Calculated properties

1. Ge5SiN8 (R-3m): PBEsol a-axis length 5.764 angstrom, cell length c 14.10 angstrom, calculated density 6.180 g/cm³, avg. NN distance rNN 1.907 angstrom
2. Ga-II (I-43d), +1% biaxial strain in the (111) plane: r2SCAN a-axis length 5.987 angstrom, calculated density 6.478 g/cm³, avg. NN distance rNN 2.779 angstrom, d_min(Ga–first shell) 2.779 angstrom, maximum first-shell Ga–neighbour separation r_max 2.824 angstrom, strain perpendicular to the (111) plane -1.630 %; vs experimental value: unstrained Ga (complex, Cmce): density = 5.91 g/cm³ (298 K)
3. AgAu₄GaLa₂ (R-3m): PBE a-axis length 5.166 angstrom, cell length c 23.72 angstrom, calculated density 11.29 g/cm³, avg. NN distance rNN 2.883 angstrom
4. SnGeO4 (P321), at 0.5 GPa: r2SCAN a-axis length 5.329 angstrom, cell length c 9.856 angstrom, calculated density 3.499 g/cm³, avg. NN distance rNN 1.814 angstrom, d_min(O–first shell) 1.719 angstrom, maximum first-shell O–neighbour separation r_max 1.941 angstrom
5. O₅Ta₂ (Cmmm), +1% biaxial strain in the (001) plane: PBEsol a-axis length 3.884 angstrom, b 13.15 angstrom, cell length c 3.861 angstrom, calculated density 7.443 g/cm³, avg. NN distance rNN 1.949 angstrom, d_min(Ta–first shell) 1.921 angstrom; vs experimental value: unstrained O5Ta2 (phase not stated): density = 8.2 g/cm³ (given as specific gravity)
6. ordered Si₀.₅Ge₀.₂₅Sn₀.₂₅ (P-4m2), -1% biaxial strain in the (001) plane: PBEsol a-axis length 4.034 angstrom, cell length c 5.829 angstrom, calculated density 4.332 g/cm³, avg. NN distance rNN 2.458 angstrom, d_min(Si–first shell) 2.426 angstrom, maximum first-shell Si–neighbour separation r_max 2.554 angstrom
7. CuGaO2 (R3m), +1.5% biaxial strain in the (0001) plane: PBEsol a-axis length 3.296 angstrom, cell length c 15.34 angstrom, calculated density 5.704 g/cm³, avg. NN distance rNN 1.910 angstrom, d_min(Cu–first shell) 1.962 angstrom, maximum first-shell Cu–neighbour separation r_max 1.962 angstrom; vs experimental value: unstrained CuGaO2 (R-3m): density = 6.034 g/cm³ (X-ray)
8. hexagonal GeSb₂Te₄ (R-3m): rev-vdW-DF2 a-axis length 4.300 angstrom, cell length c 39.32 angstrom, calculated density 6.539 g/cm³, avg. NN distance rNN 3.014 angstrom, smallest separation between any germanium atom and another atom 2.974 angstrom; vs experimental value: a = 4.252, c = 41.13 Å (21-layer polytype, powder, X-ray diffraction), density = 6.467 g/cm³ (stable, layered, calculated from lattice parameters)